With GFN1-xTB (tight binding), we obtain for B8N7P in Cm (-0.8% uniaxial strain along [100]) a volume of 6.6 Å³/atom.
With Stillinger-Weber (force field), we obtain for rhombohedral Zn<sub>5</sub>SSe<sub>2</sub>Te<sub>2</sub> in R3m, #160 (under uniaxial strain of +2.4% in the [11-20] direction) an energy relative to the unstrained cell of 4.427 meV/atom and a uniaxial stress, positive in tension of 2.321 GPa.
Calculations on hexagonal GeO<sub>2</sub> (germanium dioxide) in P6<sub>3</sub>/mmc, #194 with PET-OMat-S (machine-learned potential) yield a volume of 21.2 Å³/atom. In experiments on GeO2 (P42/mnm), the volume is 9.20 Å³/atom (diffraction).
Calculations on tetragonal Hf<sub>2</sub>BiNaO<sub>6</sub> in I-42m, #121 with MACE-MPA-0 (machine-learned potential) yield a formation energy of -2.80 eV/atom.